When GdAlO3 in Ia-3 is calculated with HSE06 hybrid DFT, the calculated E_g^dir is 5.57 eV. In the lab, GdAlO3 (Pnma) shows an optical gap of 7.08 eV (host exciton energy).

We ran the study of doping limits (r2SCAN+rVV10, against HSE06's band edges) on La2TiTe4Se in Pnma, #62 and found that its p-type dopability limit above the valence band edge is -0.28 eV and its CBM energy minus n-type Fermi-level pinning energy is 0.04 eV.

When Cs2MgSiS4 in P2/c, #13 is calculated with HSE06 hybrid DFT, the calculated E_g^dir is 4.27 eV, the mass per unit volume is 2.84 g/cm3 and the energy above the lowest-energy combination of other phases is -4 meV per atom.

We ran r2SCAN+rVV10 on (COS)3(CO2)14 in P1, #1 and found that its incompressibility is 9 GPa.

When Ba4Rh6O19 in I23 is calculated with r2SCAN meta-GGA, the volume is 14.1 A^3/atom.

We ran HSE06 hybrid DFT on Ag24(AsO4)7(PO4) in R3, #146 and found that its magnetic moment is 0.00 Bohr magnetons per atom.

We ran r2SCAN+rVV10 on NbPSe in Immm, #71 and found that its magnetic moment is 0.00 Bohr magnetons per atom.

We ran r2SCAN meta-GGA on LaCuO3 in R-3c and found that its incompressibility is 176 GPa.

We ran r2SCAN meta-GGA on the HfAlSi(021) surface in Cmcm, #63 and found that its specific surface energy is 1.63 J/m^2.

We ran r2SCAN+rVV10 on BaYbS2 in R-3m and found that its E_f is -2.42 eV per atom.

We ran r2SCAN, against HSE06's band edges on a lithium-site vacancy in Li2Mg2O3 in R-3m, #166 and found that its acceptor energy level E_A measured from the top of the valence band is 1.42 eV and its ionization energy of the deepest defect level, measured from the nearer band edge is 1.42 eV.

We ran r2SCAN meta-GGA on the (104) surface of Mn3Cu in P4/nmm and found that its work function Φ is 4.32 eV.

We ran r2SCAN meta-GGA on the orthorhombic praseodymium orthoaluminate(130) surface and found that its specific surface energy is 1.70 J/m^2.

When LiSc2Ti2N5 in C2, #5 is calculated with HSE06 hybrid DFT, the magnetic moment is 0.00 Bohr magnetons per atom.

When Pd3Zn23 in R3m, #160 is calculated with r2SCAN meta-GGA, the magnetic moment is 0.00 Bohr magnetons per atom.

When the (001) surface of TaSiAs in P4/nmm is calculated with r2SCAN meta-GGA, the work function Φ is 4.66 eV.

When the B2AsP(11-20) surface in P3m1, #156 is calculated with r2SCAN+rVV10, the specific surface energy is 1.63 J/m^2.

We ran r2SCAN+rVV10 on BaSc4OsIrIn in Cmcm, #63 (non-spin-polarized) and found that its E_f is -0.56 eV per atom.

When NiPdCuIn in Pmmm, #47 is calculated with r2SCAN meta-GGA, the volume is 14.1 A^3/atom.

We ran r2SCAN meta-GGA on Li2WO4 in I-4 and found that its mass per unit volume is 4.65 g/cm3, its energy above the lowest-energy combination of other phases is 57 meV per atom and its atomisation energy per atom is 5.58 eV per atom.

When NaAgF4 in Cmc2_1, #36 is calculated with r2SCAN+rVV10, the calculated bandgap is 1.99 eV.

We ran HSE06 hybrid DFT on Tl2CaSe2 in P-3m1, #164 and found that its calculated bandgap is 1.21 eV.

We ran HSE06 hybrid DFT on BaMg3Ga2Ge2O10Cl2 in P21/m and found that its calculated bandgap is 5.61 eV.

When Ba2CaSnTe4 in R-3m, #166 is calculated with r2SCAN meta-GGA, the magnetic moment is 0.00 Bohr magnetons per atom.